Task: estimate the PBE result for Fe$_{2}$Co$_{2}$PtAu$_{3}$ (space group No. 99).
Answer: net spin moment 1.23 Bohr magnetons per atom

Task: estimate the PBE result for zirconium(IV) carbide (ZrC) (space group No. 194) (under 10 GPa pressure).
Answer: density of states at the Fermi level 0.140 states/eV per atom

Task: estimate the PBEsol result for CuBiS$_{2}$ (space group No. 156) (under 2 GPa pressure).
Answer: electronic DOS in a window of about ±0.2 eV centered on the Fermi energy 0.563 states/eV per atom and average Fermi velocity 4.068 10⁵ m/s

Q: What does PBEsol give for PbSi$_{5}$Ge$_{6}$ (space group No. 115)?
A: The density is 4.750 g/cm^3, the nearest-neighbor distance averaged over all atoms is 2.438 Å, the lattice parameter a is 4.001 Å, the cell parameter along the c axis is 17.11 Å and the average of the 4 shortest interatomic distances from the Pb site is 2.644 Å.

Q: What does PBEsol give for AlCoPtNi (space group No. 47) (ε_[001] = +2%, uniaxial)?
A: The net spin moment is 0.45 Bohr magnetons per atom.

Q: What does PBE give for rutile-type tungsten(IV) oxide ((001)-plane biaxial strain: +0.8%)?
A: The atomic volume is 11.4 Å³ per atom.
Experiment gives unstrained WO2 (P21/c) a volume of 11.09 Å³/atom (diffraction).

Task: estimate the PBEsol result for In2GaP2Sb (space group P3m1).
Answer: enthalpy of formation -0.12 eV per atom

Q: What does SevenNet-0 (machine-learned potential) give for Ca3ZnSe4 (space group Pm-3m) (remark: without LO-TO splitting)?
A: The highest-frequency Γ mode without LO–TO splitting is 192 cm-1.